Simulation summary

With PBEsol, we obtain for Ga replacing Tl (Ga<sub>Tl</sub>) in Zr<sub>3</sub>Tl (Pm-3n) (substitution level 1/8) a cell parameter a of 5.567 angstrom, a ⟨d<sub>NN</sub>⟩ (dopant site, 12-fold coordination) of 3.058 angstrom and a relative change in volume per atom of -0.931 %.
With r²SCAN, we obtain for Si replacing Al (Si<sub>Al</sub>) in TiAl (P-6m2) (substitution level 1/18) a cell parameter a of 2.870 angstrom, a c-axis lattice parameter of 4.601 angstrom, a ⟨d<sub>NN</sub>⟩ (dopant site, 12-fold coordination) of 2.827 angstrom and a relative change in volume per atom of -0.598 %.
Calculations on Sn replacing As (Sn<sub>As</sub>) in chalcopyrite CdGeAs<sub>2</sub> (substitution level 1/16) with r²SCAN yield a cell parameter a of 5.991 angstrom, a c-axis lattice parameter of 11.47 angstrom, a ⟨d<sub>NN</sub>⟩ (dopant site, 4-fold coordination) of 2.705 angstrom and a relative change in volume per atom of 1.691 %.
With PBEsol, we obtain for Hf replacing Zn (Hf<sub>Zn</sub>) in β′-CuZn (substitution level 1/16) a cell parameter a of 2.937 angstrom, a ⟨d<sub>NN</sub>⟩ (dopant site, 8-fold coordination) of 2.634 angstrom and a relative change in volume per atom of 2.624 %.
Calculations on WMoSe3Te (P3m1) with PBE+D3(BJ) yield a cell parameter a of 3.328 angstrom and a c-axis lattice parameter of 25.94 angstrom.
With PBE, we obtain for O replacing N (O<sub>N</sub>) (next to 3 Mo and 3 Ta) in TaWMoN<sub>3</sub> (P3m1) (substitution level 1/12) a cell parameter a of 2.912 angstrom, a c-axis lattice parameter of 8.765 angstrom, a ⟨d<sub>NN</sub>⟩ (dopant site, 6-fold coordination) of 2.338 angstrom and a relative change in volume per atom of 1.935 %.
With PBE, we obtain for LaPd<sub>2</sub>Sb<sub>2</sub> (P4/nmm) a cell parameter a of 4.712 angstrom, a c-axis lattice parameter of 10.50 angstrom, a ρ of 8.484 g/cm^3, a mean nearest-neighbor separation of 2.816 angstrom and a minimum atomic pair distance r<sub>min</sub> of 2.610 angstrom. As measured, LaPd2Sb2 (P4/nmm) has a = 4.568, c = 10.266 Å (polycrystal).
With r²SCAN, we obtain for In<sub>2</sub>GaTe<sub>3</sub> (P-3m1) a cell parameter a of 4.331 angstrom and a c-axis lattice parameter of 10.60 angstrom.